{"formula": "Al2PAs", "sg": "R3m", "case": "(11-20) surface plane, 5.9 Å film", "xc": "PBE+D4", "ionization energy [eV]": 5.45}
{"formula": "zirconium tribromide", "sg": "P63/mcm", "case": "neutral Zr vacancy, 24-atom cell", "xc": "LDA", "remark": "doubtful: the average over energy may be far from the value at the Fermi level itself, and can even change the other way", "mean density of states in a window of roughly ±0.4 eV centred on EF [states/eV per atom]": 0.026}
{"formula": "Nb3V3Ga2", "sg": "R32", "xc": "PBE", "mean density of states in a window of roughly ±0.4 eV centred on EF [states/eV per atom]": 1.399, "degree of spin polarisation around EF [%]": -2.57, "maximum spin magnetic moment on a single atom [Bohr magnetons]": 0.221, "E_mix (ref. V3Ga and Nb3Ga, both Pm-3n) [meV/atom]": 30.87}
{"formula": "Zn5S3SeTe", "sg": "Imm2", "xc": "Stillinger-Weber (force field)", "V/N [Å³/atom]": 22.3}
{"formula": "YB2C2", "sg": "P4/mbm", "xc": "PBE", "cell parameter a [Å]": 5.351, "lattice constant c [Å]": 3.575, "experimental value": "a = 5.351, c = 3.561 Å (powder X-ray diffraction)"}
{"formula": "B2 CaHg", "case": "Al at the Hg position, 1 in 16", "xc": "r²SCAN", "mean density of states in a window of roughly ±0.4 eV centred on EF [states/eV per atom]": 0.562}
{"formula": "IGZO", "sg": "R3m", "case": "(11-20) surface plane, 6.7 Å film", "xc": "HSE06+D3(BJ)-ATM", "calculated band gap [eV]": 3.03, "experimental value": "bulk InGaZnO4 (R-3m): band gap 3.27 eV (powder, optical gap)"}
{"formula": "GeSi3O8", "sg": "Cmmm", "case": "neutral Ge-on-Si antisite defect (site 1 of 2), 24-atom cell, from the pure elements", "xc": "PBEsol", "formation enthalpy [eV]": 3.10}
{"formula": "CoPtPdNi", "sg": "P4mm", "case": "(110) surface, 5.6 Å film", "xc": "PET-OMat-S (machine-learned potential)", "surface energy σ [J/m^2]": 2.00}
{"formula": "3C-silicon carbide", "case": "(110) surface plane, 7.7 Å film, hydrogen-capped", "xc": "PBEsol", "ionization energy [eV]": 5.12}
{"formula": "Sr2ZrTiO6", "sg": "I4/m", "case": "Cl substituting for O (6-fold site), 1 in 18", "xc": "r²SCAN", "calculated largest energy gap near the Fermi level [eV]": 3.151, "calculated occupied-unoccupied gap [eV]": 0.000}
{"formula": "Li2NbAsO6", "sg": "R3", "xc": "PBE", "cell parameter a [Å]": 5.098, "lattice constant c [Å]": 14.24}